crystal & space group & system & expt. & method & remark & result \\
\hline
C$_5$H$_4$N$_2$O$_3$S$_2$ & No. 2 & - & volume 11.38 Å³/atom (293 K, diffraction) & r²SCAN+D3(BJ) & - & volume per atom 10.8 Å³ per atom \\
C5H4N2O2 & P21/m & - & - & LDA & doubtful: it includes the strain energy of another functional's geometry & formation enthalpy -0.41 eV/atom \\
Pb$_4$CdS$_2$Te$_3$ & No. 8 & - & - & optB88-vdW & - & computed E$_{gap}$ 0.50 eV \\
Sc$_3$AlIn$_2$F$_{14}$ & No. 44 & - & - & r2SCAN & - & reciprocal of the direction-averaged inverse hole effective mass 2.857 m₀; median optical transition energy 8.874 eV \\
CrCo$_2$Sn & No. 225 & - & - & PBEsol & - & K$_0$ 200 GPa \\
wolframite-type magnesium molybdate & - & - & MgMoO4 (C2/m): formation enthalpy -329.9 kcal/mol (298 K) & TPSS & - & formation enthalpy -2.29 eV/atom \\
CoPd$_2$ & No. 71 & spin spiral with a rotation angle of 90° & - & PBEsol & - & magnetic moment 0.00 μB/atom \\
Pd$_2$AgSn & No. 123 & same cell size and shape as Pd$_2$CuSn & - & HSE06 & - & Debye temperature from elastic constants 299.5 K \\
MgAg$_2$TeSe$_4$ & No. 74 & - & - & PBEsol & - & formation enthalpy -0.32 eV/atom \\
Co$_3$PtCu$_4$ & No. 10 & - & - & EAM (force field) & without LO-TO splitting & top zone-centre optical mode 291 cm-1 \\
Nb$_6$Pd$_3$Au & No. 38 & - & - & r2SCAN & doubtful & electronic DOS in a window of about ±0.2 eV centered on the Fermi energy 0.758 states/eV per atom \\
SrRuFeO$_6$ & No. 149 & - & - & HLE16 & - & magnetic moment 0.67 μB/atom \\
L12 FePd$_3$ & - & (111)-layered antiferromagnetic order & FePd3 (Cu3Au type, Pm-3m): ordered moment 2.7 μB (for Fe) & r²SCAN+SOC & - & electronic DOS in a window of about ±0.4 eV centered on the Fermi energy 0.899 states/eV per atom; maximum atom-resolved spin moment 3.573 Bohr magnetons; maximum absolute local orbital moment 0.057 Bohr magnetons; E − E$_{FM}$ (reference started ferromagnetic) 176.4 meV per Fe atom \\
CoPd$_4$Ni$_2$Ag & No. 99 & same cell size and shape as CoPd$_4$Ni$_2$Cu & - & PBEsol & - & electronic DOS in a window of about ±0.2 eV centered on the Fermi energy 1.146 states/eV per atom; spin polarization near the Fermi level -66.89 %; maximum atom-resolved spin moment 1.959 Bohr magnetons \\
C2I4O2Pt2 & C2/c & -2.25% biaxial strain in the (001) plane, other dimensions held & - & r²SCANh & - & computed smallest valence-to-conduction band gap at the same k-point 2.486 eV \\
MgMn$_3$SeTe$_3$ & No. 38 & - & - & PBEsol & not the ground state & maximum atom-resolved spin moment 4.242 Bohr magnetons \\